Calculations on HfV<sub>2</sub>MoO<sub>6</sub> (R3, rhombohedral) with PBEsol+DMFT yield a largest long-lived d-shell local moment in the paramagnetic state of 2.493 μ_B and a largest instantaneous d-shell moment m<sub>inst</sub> of 2.708 μ_B. With HSE06, we obtain for CuAgSb2S4 (Pmn21) a mean nearest-neighbour (NN) distance of silver for a coordination number of 4 of 2.562 Å. Calculations on Rb<sub>4</sub>Hg<sub>2</sub>O (C2/m, monoclinic) with PBEsol yield a B<sub>0</sub> of 10 GPa. Calculations on a neutral N interstitial defect in Pd<sub>6</sub>InSb (P-6m2, hexagonal) (24-atom cell, chemical potentials of the pure elements) with rev-vdW-DF2 (remark: doubtful: it includes the strain energy of another functional's geometry) yield an energy of formation of 2.82 eV. With LDA, we obtain for the (010) face of WSb<sub>2</sub>S (C2/m, monoclinic) (4.8 Å thick) a calculated E<sub>g</sub> (direct) of 0.516 eV. Calculations on the (010) face of Mg<sub>2</sub>Cd<sub>3</sub>Se<sub>2</sub>Te<sub>3</sub> (Cm, monoclinic) (6.7 Å thick) with r2SCAN yield an E<sub>surf</sub> of 0.38 J m⁻². With r2SCAN+D3(BJ), we obtain for the (11-20) face of PdZnF<sub>6</sub> (R-3, rhombohedral) (7.5 Å thick) a conduction band minimum below the vacuum level of 8.22 eV. Calculations on Au<sub>5</sub>Zn<sub>2</sub>Ga<sub>2</sub> (C2/m, monoclinic) with PBEsol (remark: without LO-TO splitting) yield an ω<sub>max</sub>(Γ) of 189 cm^-1. With v2-sregTM, we obtain for the (100) surface of TiSi (Cmmm) (5.4 Å film) a density of states within about 0.2 eV of the Fermi energy of 0.855 states/eV per atom. As measured, undoped Sn2TiO4 (P42/mbc) has a band gap of 1.5 eV (powder, surface photovoltage spectroscopy). With HSE06, we obtain for a Te-for-Ti substitution in Sn<sub>2</sub>TiO<sub>4</sub> (P4<sub>2</sub>/mbc, tetragonal) (substitution level 1/4) a calculated largest spacing between adjacent energy levels near the Fermi level of 2.167 eV and a calculated energy gap between occupied and unoccupied states of 2.167 eV. With PBEsol, we obtain for KV<sub>2</sub>Br<sub>3</sub>Cl<sub>3</sub> (Cm, monoclinic) a volume of 27.7 Å³/atom. With r2SCAN, we obtain for the (11-20) surface of MnNiF6 (R-3) (7.4 Å film) a vacuum work function of 8.30 eV. Calculations on the (001) face of VP<sub>4</sub> (C2/m, monoclinic) (9.8 Å thick) with r2SCAN+rVV10 yield a density of states within about 0.2 eV of the Fermi energy of 0.380 states/eV per atom. With BEEF-vdW, we obtain for a neutral vacant Po site (5-fold site) in CaLu<sub>2</sub>Po<sub>4</sub> (P2/m, monoclinic) (28-atom cell, chemical potentials of the pure elements) (remark: doubtful: it includes the strain energy of another functional's geometry) an energy of formation of 3.36 eV. With r2SCAN, we obtain for a (110) film of TaRh2Al (about 10 Å thick, with Sn for the outermost Al) a vacuum work function of 4.48 eV. With r2SCAN, we obtain for ScVAsPO<sub>8</sub> (Cm, monoclinic) a max. atomic spin moment m<sub>s</sub> of 1.858 μ_B and an alloy formation enthalpy from the C2/m parent compounds ScVP<sub>2</sub>O<sub>8</sub> and ScVAs<sub>2</sub>O<sub>8</sub> of 6.969 meV/atom.